{"formula": "Sr2PdAg", "sg": "Fm-3m", "xc": "GGA-PBEsol", "elastic stiffness constant C44 [GPa]": 18.71, "VRH Poisson's ratio": 0.303, "speed of sound (longitudinal, polycrystalline) [km s⁻¹]": 3.260, "transverse sound velocity v_t of the polycrystalline aggregate [km s⁻¹]": 1.735, "Debye temperature Θ_D from the average sound velocity [K]": 194.3}
{"formula": "Fe3Ga", "sg": "I4/mmm", "xc": "PET-OMat-S (machine-learned potential)", "mean atomic volume [Å³ per atom]": 11.9, "measured": "Fe3Ga (Pm-3m): volume 12.45 Å³/atom (diffraction)"}
{"formula": "Cu3LaS3", "sg": "No. 148", "case": "point defect Ti_La, substituted fraction x = 1/4", "xc": "WC", "total magnetization of the cell [Bohr magnetons]": 1, "highest spin magnetic moment among all atomic sites [Bohr magnetons]": 0.965}
{"formula": "Ga2Te5", "sg": "I4/m", "case": "(101) surface, 10.3 Å film", "xc": "HSE", "IP [eV]": 5.62}
{"formula": "Sr2MnRh4Sb3", "sg": "P-4m2", "xc": "r²SCAN", "remark": "not the ground state", "DOS within ~0.4 eV of E_F [states/eV per atom]": 0.598, "near-E_F spin polarization [%]": -3.18, "highest spin magnetic moment among all atomic sites [Bohr magnetons]": 4.202}
{"formula": "Sr3CaAl8", "sg": "Cm", "case": "La substituting for Sr (next to 12 Al, 1 Ca and 3 Sr), 1 in 9", "xc": "r²SCAN", "remark": "doubtful: it includes the strain energy of another functional's geometry", "energy of substitution [eV]": -0.75}
{"formula": "VMoO5", "sg": "P4/n", "xc": "GGA-PBEsol", "cell length a [Å]": 6.576, "unit cell dimension c [Å]": 4.435, "measured": "a = 6.608 Å"}
{"formula": "PbSe2Sr", "sg": "No. 166", "xc": "MS0", "hole effective mass (harmonic mean over directions) [m_e]": 0.358}
{"formula": "Nb10Sn7", "sg": "P-31m", "case": "neutral O interstitial, 34-atom cell", "xc": "r²SCAN+rVV10", "DOS within ~0.4 eV of E_F [states/eV per atom]": 0.602}
{"formula": "Ti3W4", "sg": "R-3m", "xc": "r²SCAN+SOC", "E_f [eV atom⁻¹]": 0.00}
{"formula": "Li2PdI6", "case": "Mg substituting for Li in a sheet, 1 in 8", "xc": "r²SCAN+rVV10", "workfunction [eV]": 5.63}
{"formula": "RbCoF3", "sg": "P4/mmm", "xc": "GGA-PBEsol", "DOS within ~0.4 eV of E_F [states/eV per atom]": 0.701, "highest spin magnetic moment among all atomic sites [Bohr magnetons]": 2.592, "measured": "RbCoF3 (phase not stated): ordered moment 3 μB (for Co, 4.2 K)"}
{"formula": "PtAu", "sg": "P63/mmc", "case": "(10-10) surface, 9.7 Å film", "xc": "MVS", "calculated band gap [eV]": 0.00, "measured": "bulk Au0.5Pt0.5 (alloy): band gap 0 eV (metallic, no gap)"}
{"formula": "Ca2MoN3", "sg": "No. 2", "xc": "GGA-PBEsol", "mean atomic volume [Å³ per atom]": 14.7}
{"formula": "Au7Mn", "sg": "No. 139", "case": "neutral point defect Mn_Au (site 2 of 3), 32-atom host supercell", "xc": "BLYP", "DOS within ~0.4 eV of E_F [states/eV per atom]": 0.424, "near-E_F spin polarization [%]": -0.37, "total magnetization of the cell [Bohr magnetons]": 3.818, "highest spin magnetic moment among all atomic sites [Bohr magnetons]": 4.081}
{"formula": "Al4O10TiZr", "sg": "No. 38", "case": "neutral point defect Va_O (next to 2 Al and 2 Ti), 48-atom host supercell", "xc": "mBEEF", "calculated widest band gap in the vicinity of the Fermi level [eV]": 2.509, "calculated E_LUMO − E_HOMO [eV]": 1.500}